Cu2O (Cmcm)
functional: DFT-PBEsol
atomic volume: 12.8 Å³/atom
measured: Cu2O (Pn-3m): volume = 12.97 Å³/atom (diffraction)

Ag3VTe4 (P-43m), +1% biaxial strain in the (110) plane
functional: DFT-r2SCAN
strain energy: 0.616 meV atom⁻¹
average in-plane stress (σxx + σyy)/2 (tensile > 0): 0.299 GPa